DFT results

- YInCl₂, two-dimensional (2D) nanosheet: PBE+D3(BJ) formation energy -1.16 eV/atom
- Cr₂Se₂Te, two-dimensional (2D) nanosheet: r2SCAN+rVV10 (remark: doubtful) conduction band minimum below the vacuum level 5.34 eV
- cubic perovskite LaAlO₃: PBE cell parameter a 3.812 Å, calculated density 6.409 g/cm3, average nearest-neighbour interatomic distance 2.064 Å, mean separation ⟨d⟩ between aluminum and its 6 closest neighbors 1.906 Å; vs measured: a = 3.792 Å (cubic, cubic cell); LaAlO3 (perovskite, R-3c): density 6.532 g/cm³ (from unit-cell volume)
- Cd4TeSSe2 (Cm), 1 + 1 superlattice: LAK calculated E_gap 0.00 eV
- PtSSe, two-dimensional (2D) nanosheet, bilayer, 180° twist, Se on top of Se: PBE+D3(BJ) (remark: doubtful) ionization energy 5.86 eV
- Cs₄LiAgBi₂ (#38), (2,2) superlattice: PBE hole conductivity effective mass (directional harmonic mean) 3.437 m0
- SrTiO₃ (#99): PBE average volume per atom 12.3 Å^3/atom; vs measured: SrTiO3 (Pm-3m): volume 11.85 Å³/atom (diffraction)
- La₂Pt₂SiGe (#44), (1,1) superlattice: AM05 (remark: doubtful: it includes the strain energy of another functional's geometry) formation energy -1.11 eV/atom
- Cd₄AsPCl₂ (#6), (2,2) superlattice: PET-MAD-S 1.6 (machine-learned potential) formation energy -0.52 eV/atom
- Sc₂Ag₄MgAl (#129), (2,2) superlattice: PET-OMAD-S (machine-learned potential) average volume per atom 17.8 Å^3/atom
- GeBiSbS₄, two-dimensional (2D) nanosheet, bilayer, 0° twist, S atop S: rSCAN (remark: doubtful) work function φ 6.33 eV
- YAgMg (#194): PET-MAD-S 1.6 (machine-learned potential) Debye temperature derived from elastic moduli 219.0 K
- MgCdS₂ (#122): revPBE average volume per atom 25.3 Å^3/atom
- hcp Al: PBE average volume per atom 16.6 Å^3/atom; vs measured: Al (Fm-3m): volume 16.60 Å³/atom (diffraction)
- tulameenite (FePt₂Cu): r2SCAN (remark: not the ground state) DOS near EF (about ±0.4 eV) 0.574 states/eV per atom, spin polarization near EF -51.08 %, largest local magnetic moment (spin contribution) 3.457 μB
- ScInGa₂O₆ (#164), (1,1) superlattice: PBEsol hole conductivity effective mass (directional harmonic mean) 2.254 m0
- ScSbSeTe₂, two-dimensional (2D) nanosheet, bilayer, 180° twist, Te on top of Sc: PBE+D3(BJ) (remark: doubtful) work function φ 5.64 eV
- W₄SeTe₇ (#6): rev-vdW-DF2 formation energy -0.11 eV/atom
- CdBr₂, two-dimensional (2D) nanosheet, bilayer, 180° twist, Br on top of Br: HSEsol calculated E_gap 4.28 eV
- cubic SrF₂ (#225): PET-MAD-S 1.6+D3(BJ) (machine-learned potential) formation energy -4.31 eV/atom; vs measured: formation enthalpy -1215 kJ/mol (298 K)
- Ti₂W₂CN (#44): r2SCAN DOS near EF (about ±0.4 eV) 0.651 states/eV per atom
- BaSrHf₂O₆ (#225): SevenNet-0 (machine-learned potential) formation energy -3.41 eV/atom
- Mn6AgZnCN (P4mm), 1 + 1 superlattice: PET-OMat-S (machine-learned potential) average volume per atom 11.8 Å^3/atom
- Mg₆O₄SeS (#164), (2,2) superlattice: PBE DOS near EF (about ±0.4 eV) 0.044 states/eV per atom
- TaNbW₄ (#67), (2,2) superlattice: PBEsol calculated E_gap 0.00 eV
- GeSb₂Se₄, two-dimensional (2D) nanosheet, two stacked monolayers, same orientation, selenium above deeper-lying selenium: LDA (remark: doubtful) work function φ 4.81 eV
- ZrS2, sheet, two layers, parallel, S over a deeper S: LDA ionization energy 6.45 eV
- TaNbMo₂S₈ (#6), (1,1) superlattice: r2SCAN DOS near EF (about ±0.4 eV) 0.462 states/eV per atom
- TiTaWVC₂ (#6), (1,1) superlattice: PBEsol (remark: doubtful: the average over energy may be far from the value at the Fermi level itself, and can even change the other way) DOS near EF (about ±0.4 eV) 0.481 states/eV per atom
- CrPI, two-dimensional (2D) nanosheet, two stacked monolayers, same orientation, phosphorus over hollow sites: LDA (remark: doubtful) work function φ 4.36 eV
- HfZrTi₂Si₂Ge₂ (#6), (1,1) superlattice: PET-MAD-S 1.6 (machine-learned potential) formation energy -0.77 eV/atom
- TiSSe, two-dimensional (2D) nanosheet, parallel-stacked bilayer, S on top of Se: PBE+D3(BJ) cell parameter a 3.423 Å, average nearest-neighbour interatomic distance 2.453 Å, vertical height h between the lowest and highest atoms 9.339 Å, center-to-center interlayer distance 6.344 Å